DFT results

Task: estimate the PET-OMat-S (machine-learned potential) result for WInO$_{3}$ [Pm-3m] (-1.5% strain applied along the [001] axis) (remark: without LO-TO splitting).
Answer: highest zone-center phonon 549 cm⁻¹

Q: What does CHGNet 0.3.0+D3(BJ) (machine-learned potential) give for indium(II) selenide (InSe) [R3m] ((0001) plane strained biaxially by +0.75%) (remark: without LO-TO splitting)?
A: The highest zone-center phonon is 164 cm⁻¹.
Experimentally, unstrained InSe (γ (3R), R3m) has a highest zone-centre phonon of 225 cm⁻¹ (single crystal, A1 nonpolar mode, Raman scattering).

Q: What does r²SCAN give for Al$_{2}$InScN$_{4}$ [P3m1] ((10-10) plane strained biaxially by -3%) (remark: without LO-TO splitting)?
A: The highest zone-center phonon is 805 cm⁻¹.

Task: estimate the PBE+D3(BJ) result for Sb$_{2}$Se$_{2}$Te [R-3m] ((0001) biaxial strain, ε$_{∥}$ = +3%, ε$_{⊥}$ = 0) (remark: without LO-TO splitting).
Answer: highest zone-center phonon 178 cm⁻¹

Task: estimate the LDA result for CuCoAl$_{2}$ [P4/mmm] (+0.8% strain applied along the [110] axis) (remark: without LO-TO splitting).
Answer: highest zone-center phonon 385 cm⁻¹

Task: estimate the PBE result for α-diplatinum silicide (+1.5% [001] uniaxial strain, lateral dimensions fixed) (remark: without LO-TO splitting).
Answer: highest zone-center phonon 310 cm⁻¹

Task: estimate the PET-OMat-S (machine-learned potential) result for RuTi [Pm-3m] (fixed TiCo cell) (remark: without LO-TO splitting).
Answer: highest zone-center phonon 272 cm⁻¹

Q: What does Stillinger-Weber (force field) give for a sheet of MoSe2 (remark: without LO-TO splitting)?
A: The highest zone-center phonon is 403 cm⁻¹.

Q: What does PBEsol give for GeZrO$_{4}$ [Cmmm] (remark: doubtful; without LO-TO splitting)?
A: The highest zone-center phonon is 781 cm⁻¹.
When GeZrO4 (I41/a) is measured, the highest zone-centre phonon is 802 cm⁻¹ (powder, Raman spectroscopy).

Q: What does PBEsol give for Zr$_{3}$Sr$_{2}$BaO$_{9}$ [P-3m1] (fixed BaSr$_{2}$Ti$_{3}$O$_{9}$ cell) (remark: without LO-TO splitting)?
A: The highest zone-center phonon is 1048 cm⁻¹.

Task: estimate the LDA result for GaInY2N4 [P2/m] (remark: without LO-TO splitting).
Answer: highest zone-center phonon 612 cm⁻¹

Q: What does PBEsol give for HgCdSTe [P3m1] (remark: without LO-TO splitting)?
A: The highest zone-center phonon is 257 cm⁻¹.